Compound & Space group & Case & lab value & Functional & Remark & Result \\
\hline
rock-salt ZrN & Fm-3m & - & Poisson's ratio = 0.25, Debye temperature = 515 K (B1, calorimetric, computed per mole of metal atoms, not per mole of all atoms, low-temperature specific heat) & DFT-PBEsol & - & ν$_{VRH}$ 0.250; polycrystalline P-wave velocity 8.107 km s⁻¹; polycrystalline transverse sound velocity 4.680 km s⁻¹; Debye temperature derived from elastic moduli 679.3 K \\
LiIrGa$_2$ & Fm$\bar{3}$m & under 3 GPa & - & DFT-PBEsol & - & compression modulus 154 GPa \\
CrB-type NiB & - & under biaxial strain of -3.6% in the (100) plane, other dimensions fixed & - & DFT-PBEsol & - & electron-phonon coupling constant λ 0.171; conduction-electron mean free path at 300 K 16.42 nm \\
rock salt BaO & - & under 3 GPa & BaO (Fm-3m) at ambient pressure: bulk modulus = 70.7 GPa (298 K, adiabatic) & PET-OMAD-S (machine-learned potential) & - & compression modulus 83 GPa \\
PbZnS$_2$ & P$\bar{4}$m2 & - & - & DFT-PBE & doubtful: the cell is unstable against strain in DFT & elastic stiffness c11 62.33 GPa; elastic stiffness c12 28.05 GPa; elastic stiffness c13 43.86 GPa; elastic stiffness c33 77.68 GPa; elastic stiffness c44 -30.63 GPa \\
gamma TiAl & - & - & formation enthalpy = -72.7 kJ/mol & DFT-PBE & - & formation energy per atom -0.4 eV per atom \\
NbWMo & I4mm & - & - & DFT-PBEsol & - & a 3.176 Å; unit-cell parameter c 9.575 Å; volumetric mass density 12.82 g/cm^3; average nearest-neighbour interatomic distance 2.734 Å \\
fcc Pd & - & biaxially strained by +2.25% in the (001) plane & unstrained Pd (Fm-3m): volume = 14.71 Å³/atom (diffraction) & DFT (r2SCAN) & - & volume per atom 15 Å³/atom \\
tetragonal LaC$_2$ & - & - & volume = 16.95 Å³/atom (diffraction) & DFT-PBE & - & volume per atom 17 Å³/atom \\
Na$_4$I$_3$Br & Pm$\bar{3}$m & - & - & TPSS & - & E$_{mix}$ (ref. NaI and NaBr, both Fm$\bar{3}$m) 11.60 meV per atom \\
BN & F$\bar{4}$3m & biaxially strained by +2% in the (001) plane & unstrained BN (cubic, F-43m): bulk modulus = 369 GPa & DFT-PBEsol & - & compression modulus 345 GPa \\
YSi2 & P6/mmm & - & - & PET-OMAD-S (machine-learned potential) & - & lowest Γ-point phonon frequency excluding acoustic modes (imaginary reported as negative) 173.9 cm-1 \\
ScAlN$_2$ & P$\bar{4}$m2 & under biaxial strain of -2.4% in the (001) plane, other dimensions fixed & - & r2SCAN+rVV10 & - & strain energy 17.66 meV per atom; mean in-plane stress σ$_∥$ (positive = tensile) -9.890 GPa \\
tetragonal PtS & - & - & - & PBEsol on HSE06 bands with spin–orbit coupling & - & electron mobility averaged over all directions at 300 K 385.2 cm2/V·s; electron mobility in the ab plane at 300 K 261.9 cm2/V·s; c-axis electron mobility μ$_n$ (300 K) 631.6 cm2/V·s; electron mobility along the stress direction at 300 K 631.6 cm2/V·s; electron mobility μ$_e$ at 300 K averaged over directions normal to the stress axis 261.9 cm2/V·s \\
YAlN$_2$ & P3m1 & biaxially strained by +2% in the (0001) plane & - & HSE06@PBE & - & calculated band gap E$_g$ 2.9 eV \\
WMo & P4/nmm & - & - & DFT-PBEsol & - & DOS within ~0.2 eV of E$_F$ 0.513 states/eV per atom; mean Fermi velocity ⟨v$_F$⟩ 5.285 10⁵ m/s; directionally averaged bare plasma frequency 7.618 eV; in-plane Drude plasma frequency 7.681 eV; intraband plasma frequency ω$_p$ (E ∥ c) 7.491 eV; orientationally averaged ρλ figure of merit 7.599 10⁻¹⁶ Ω m² \\